First-principles data

DFT-r2SCAN predicts that W5Mo3 [R32, No. 155] has a density of states N(E) averaged over approximately EF ± 0.2 eV of 0.404 states/eV per atom, a polycrystalline shear modulus in the Voigt-Reuss-Hill approximation of 126.1 GPa, an isotropic Young's modulus in the Voigt–Reuss–Hill (VRH) scheme of 331.4 GPa, an elastic stiffness c11 of 455.6 GPa, an elastic stiffness c12 of 198.6 GPa and an elastic stiffness c13 of 236.9 GPa.
LDA (VWN) gives rock-salt TaC [Fm-3m] a density of states N(E) averaged over approximately EF ± 0.2 eV of 0.311 states/eV per atom and an average band velocity magnitude at EF of 9.693 10⁵ m/s.
DFT-r2SCAN predicts that MoPt [Pmma, No. 51] (+2.25% (010) biaxial strain) has a density of states N(E) averaged over approximately EF ± 0.2 eV of 0.617 states/eV per atom, an average band velocity magnitude at EF of 4.393 10⁵ m/s, a Drude ħω_p (rms average over x, y and z) of 5.292 eV, a ⟨ρλ⟩ (orientational average) of 10.13 10⁻¹⁶ Ω m², a total energy per atom referenced to zero strain of 29.04 meV per atom and a mean in-plane stress σ∥ (positive = tensile) of 13.21 GPa.
DFT-PBEsol gives RuTi2C2N [P-3m1, No. 164] a density of states N(E) averaged over approximately EF ± 0.2 eV of 0.631 states/eV per atom, a polycrystalline shear modulus in the Voigt-Reuss-Hill approximation of 130.2 GPa, an isotropic Young's modulus in the Voigt–Reuss–Hill (VRH) scheme of 341.3 GPa, an elastic stiffness c11 of 430.0 GPa, an elastic stiffness c12 of 232.9 GPa and an elastic stiffness c13 of 232.4 GPa.
DFT-r2SCAN gives cubic perovskite CaNiH3 a density of states N(E) averaged over approximately EF ± 0.2 eV of 0.164 states/eV per atom.
DFT-r2SCAN predicts that TiMoC [P3m1, No. 156] has a density of states N(E) averaged over approximately EF ± 0.2 eV of 0.456 states/eV per atom, an average band velocity magnitude at EF of 2.039 10⁵ m/s, a Drude ħω_p (rms average over x, y and z) of 1.702 eV, a Drude plasma frequency for light polarized in the basal plane of 1.621 eV, a Drude ħω_p (c-axis component) of 1.855 eV and a ⟨ρλ⟩ (orientational average) of 33.97 10⁻¹⁶ Ω m².
WC gives epsilon-ZrH2 [I4/mmm] (-3.6% uniaxial strain along [100]) a density of states N(E) averaged over approximately EF ± 0.2 eV of 0.270 states/eV per atom, an average band velocity magnitude at EF of 3.633 10⁵ m/s, a Drude ħω_p (rms average over x, y and z) of 3.592 eV and a ⟨ρλ⟩ (orientational average) of 17.16 10⁻¹⁶ Ω m².
DFT-PBE gives ScAu2 [I4/mmm, No. 139] a density of states N(E) averaged over approximately EF ± 0.2 eV of 0.361 states/eV per atom and an average band velocity magnitude at EF of 5.683 10⁵ m/s.
DFT-PBEsol predicts that NbAs (niobium arsenide) [P-6m2, No. 187] has a density of states N(E) averaged over approximately EF ± 0.2 eV of 0.200 states/eV per atom, an average band velocity magnitude at EF of 3.334 10⁵ m/s, a polycrystalline shear modulus in the Voigt-Reuss-Hill approximation of 107.1 GPa, an isotropic Young's modulus in the Voigt–Reuss–Hill (VRH) scheme of 266.8 GPa, an elastic stiffness c11 of 244.1 GPa and an elastic stiffness c12 of 100.2 GPa.
DFT-r2SCAN predicts that Pt (platinum) [Fm-3m, No. 225] has a density of states N(E) averaged over approximately EF ± 0.2 eV of 1.736 states/eV per atom, an average band velocity magnitude at EF of 4.389 10⁵ m/s, a Drude ħω_p (rms average over x, y and z) of 8.850 eV and a ⟨ρλ⟩ (orientational average) of 3.605 10⁻¹⁶ Ω m². In experiments on it, the plasma energy is 5.1 eV.
revPBE gives Nb2BAs [P63/mmc] (on the lattice of Nb2CAs) a density of states N(E) averaged over approximately EF ± 0.2 eV of 0.281 states/eV per atom.
optB88-vdW predicts that Ga2Se3 (gallium(III) selenide) [C2/m, No. 12] has a density of states N(E) averaged over approximately EF ± 0.2 eV of 0.112 states/eV per atom.
DFT (LDA) gives Hf2NbC2N [P3m1, No. 156] a density of states N(E) averaged over approximately EF ± 0.2 eV of 0.271 states/eV per atom.
PW91 gives NbCoCuAl [P4mm, No. 99] a density of states N(E) averaged over approximately EF ± 0.2 eV of 0.622 states/eV per atom, an average band velocity magnitude at EF of 3.607 10⁵ m/s, a Drude ħω_p (rms average over x, y and z) of 4.684 eV, a Drude plasma frequency for light polarized in the basal plane of 5.308 eV, a Drude ħω_p (c-axis component) of 3.078 eV and a ⟨ρλ⟩ (orientational average) of 11.36 10⁻¹⁶ Ω m².
DFT-PBEsol gives CaRu2Ge2 [I4/mmm] a density of states N(E) averaged over approximately EF ± 0.2 eV of 0.478 states/eV per atom, a polycrystalline shear modulus in the Voigt-Reuss-Hill approximation of 52.07 GPa, an isotropic Young's modulus in the Voigt–Reuss–Hill (VRH) scheme of 136.0 GPa, an elastic stiffness c11 of 188.2 GPa, an elastic stiffness c12 of 70.19 GPa and an elastic stiffness c13 of 92.66 GPa.
DFT-PBEsol gives Ti3CN2 [P-3m1, No. 164] a density of states N(E) averaged over approximately EF ± 0.2 eV of 0.375 states/eV per atom.
DFT-r2SCAN predicts that AlB2-type yttrium diboride [P6/mmm, No. 191] has a density of states N(E) averaged over approximately EF ± 0.2 eV of 0.286 states/eV per atom and an average band velocity magnitude at EF of 6.496 10⁵ m/s.
DFT (LDA) gives HfNb3N4 [P-6m2, No. 187] (cell parameters taken from HfZr3N4) a density of states N(E) averaged over approximately EF ± 0.2 eV of 0.338 states/eV per atom.
DFT (LDA) predicts that NaZnSb (sodium zinc antimonide) [P4/nmm, No. 129] (-1% (001) biaxial strain) has a density of states N(E) averaged over approximately EF ± 0.2 eV of 0.072 states/eV per atom.
SCAN predicts that HfSiC2 [P-4m2, No. 115] (cell parameters taken from GeSiC2) has a density of states N(E) averaged over approximately EF ± 0.2 eV of 0.055 states/eV per atom.
PBE+D3(BJ) gives β-tin [I4_1/amd, No. 141] a density of states N(E) averaged over approximately EF ± 0.2 eV of 0.485 states/eV per atom and an average band velocity magnitude at EF of 12.67 10⁵ m/s.
DFT-PBE gives ScAuGe [P6_3mc, No. 186] (-4.5% (0001) biaxial strain) (remark: doubtful) a density of states N(E) averaged over approximately EF ± 0.2 eV of 0.217 states/eV per atom.
DFT-PBEsol gives face-centered cubic zirconium a density of states N(E) averaged over approximately EF ± 0.2 eV of 1.424 states/eV per atom, an average band velocity magnitude at EF of 5.082 10⁵ m/s, a Drude ħω_p (rms average over x, y and z) of 6.889 eV and a ⟨ρλ⟩ (orientational average) of 5.679 10⁻¹⁶ Ω m².
DFT-PBEsol predicts that rock-salt titanium carbide (strained +2.25% in shear between [110] and [001]) has a density of states N(E) averaged over approximately EF ± 0.2 eV of 0.151 states/eV per atom, an average band velocity magnitude at EF of 5.403 10⁵ m/s, a Drude ħω_p (rms average over x, y and z) of 3.630 eV, a ⟨ρλ⟩ (orientational average) of 23.09 10⁻¹⁶ Ω m², a total energy per atom referenced to zero strain of 2.621 meV per atom and a shear stress of 3.816 GPa.
DFT-PBEsol gives L12 PdCu3 [Pm-3m, No. 221] (+0.8% (001) biaxial strain) a density of states N(E) averaged over approximately EF ± 0.2 eV of 0.381 states/eV per atom, a Drude ħω_p (rms average over x, y and z) of 6.942 eV, a Drude plasma frequency for light polarized in the basal plane of 6.878 eV, a Drude ħω_p (c-axis component) of 7.069 eV, a ⟨ρλ⟩ (orientational average) of 8.103 10⁻¹⁶ Ω m² and a basal-plane ρλ of 8.166 10⁻¹⁶ Ω m².
DFT (LDA) gives hcp hafnium [P6_3/mmc, No. 194] a density of states N(E) averaged over approximately EF ± 0.2 eV of 0.804 states/eV per atom.
DFT-r2SCAN gives rock-salt ZrC [Fm-3m] (+3.38% shear strain between [110] and [001]) a density of states N(E) averaged over approximately EF ± 0.2 eV of 0.134 states/eV per atom, a Drude ħω_p (rms average over x, y and z) of 3.309 eV, a ⟨ρλ⟩ (orientational average) of 31.11 10⁻¹⁶ Ω m², a total energy per atom referenced to zero strain of 7.688 meV per atom and a shear stress of 5.578 GPa.
DFT (LDA) predicts that Ti2AlC MAX phase [P6_3/mmc, No. 194] has a density of states N(E) averaged over approximately EF ± 0.2 eV of 0.328 states/eV per atom.
DFT-PBEsol predicts that fcc copper has a density of states N(E) averaged over approximately EF ± 0.2 eV of 0.300 states/eV per atom, an average band velocity magnitude at EF of 10.85 10⁵ m/s, a polycrystalline shear modulus in the Voigt-Reuss-Hill approximation of 60.48 GPa, an isotropic Young's modulus in the Voigt–Reuss–Hill (VRH) scheme of 162.4 GPa, an elastic stiffness c11 of 212.9 GPa and an elastic stiffness c12 of 151.2 GPa. Experimentally, Cu (Fm-3m) has a shear modulus of 47 GPa (298 K), a Young's modulus of 130 GPa (fcc, 298 K), a C11 of 168 GPa (fcc, single crystal, 298 K) and a C12 of 121.4 GPa (fcc).
DFT-r2SCAN gives hexagonal hafnium diboride (at 2.5 GPa) a density of states N(E) averaged over approximately EF ± 0.2 eV of 0.096 states/eV per atom.
WC predicts that TaGa2 [P6/mmm, No. 191] has a density of states N(E) averaged over approximately EF ± 0.2 eV of 0.490 states/eV per atom and an average band velocity magnitude at EF of 4.581 10⁵ m/s.
DFT-r2SCAN gives fcc iridium (at 7.5 GPa) a density of states N(E) averaged over approximately EF ± 0.2 eV of 0.849 states/eV per atom, an average band velocity magnitude at EF of 8.392 10⁵ m/s, a Drude ħω_p (rms average over x, y and z) of 10.98 eV and a ⟨ρλ⟩ (orientational average) of 3.693 10⁻¹⁶ Ω m². In the lab, Ir (Fm-3m) shows a product of resistivity and mean free path of 3.8 10⁻¹⁶ Ω m² (film, 295 K, by Fuchs' model, Fuchs-Sondheimer fit of resistivity against thickness).